ordered W0.5Mo0.5S2 (P-6m2, No. 187), -2% uniaxial strain along [11-20] | r²SCAN+rVV10 | calculated smallest direct gap: 1.698 eV; vs expt.: unstrained W0.5Mo0.5S2 (alloy, P63/mmc): smallest direct gap = 1.86 eV (300 K, A exciton transition energy, exciton binding not added)
Cu2SnBr6 (R-3), at 4 GPa | r²SCAN+D3(BJ) | lowest optical phonon at the zone centre (negative if imaginary): 34.42 cm⁻¹
Zr2Cu2GeSiAs2 (P-4m2) | LDA | density of states within about 0.2 eV of the Fermi level: 0.177 states/eV per atom
Ca4S4SeSr2Te (C2, No. 5) | PET-MAD-S 1.6 (machine-learned potential) | volume: 26.6 Å³ per atom
Nb2CSTe (Cm) | HSE03 | calculated band gap: 0.00 eV
ordered Cs1.5Rb0.5Te (P-4m2, No. 115), -0.75% biaxial strain in the (001) plane | vdW-DF3-opt1 | calculated band gap: 1.66 eV
intermetallic AgSn2 (R-3m, No. 166) | rMS-RPBEl | density of states within about 0.2 eV of the Fermi level: 0.506 states/eV per atom
ScZr2N3 (P-3m1), on the lattice of YZr2N3 | optB86b-vdW+U | density of states within about 0.2 eV of the Fermi level: 0.296 states/eV per atom
antifluorite Li2Te, -1% biaxial strain in the (001) plane | PBEsol | lowest optical phonon at the zone centre (negative if imaginary): 264.4 cm⁻¹ | mean electronic relative permittivity: 5.089 | long-wavelength refractive index (mean over directions): 2.256 | birefringence (extraordinary less ordinary index): 0.008
CdMgSSe (Pmm2, No. 25) | LDA | calculated band gap: 0.59 eV
AsRhSe (P2_13, No. 198) | PET-MAD-S 1.6 (machine-learned potential) | volume: 17.7 Å³ per atom
intermetallic Mg2Pd3Zn (P4/mmm, No. 123) | PBEsol | phonon-limited resistivity at 300 K: 3.7 μΩ cm
3R-MoSe2 (R3m) | PBEsol+DMFT | calculated band gap: 1.00 eV; vs expt.: MoSe2 (3-layer polytype, R3m): optical gap = 1.51 eV (nanostructure, 2 layers, photoluminescence)
CInOY (R-3m, No. 166) | SG4 | hole mass (harmonic mean over directions): 0.250 m_e
BaGe3SiSr3 (Pmm2, No. 25) | HSE06 | volume: 29.6 Å³ per atom
zirconium platinum nickel germanide (Zr4Pt3NiGe4) (R3m, No. 160) | PET-OMat-S (machine-learned potential) | lowest optical phonon at the zone centre (negative if imaginary): 52.43 cm⁻¹ | mean lattice thermal conductivity at 300 K: 7.386 W/(m K) | lattice thermal conductivity across the c axis at 300 K: 8.192 W/(m K) | lattice thermal conductivity along the c axis at 300 K: 5.773 W/(m K) | mean lattice thermal conductivity at 300 K with a single isotope of each element: 7.549 W/(m K)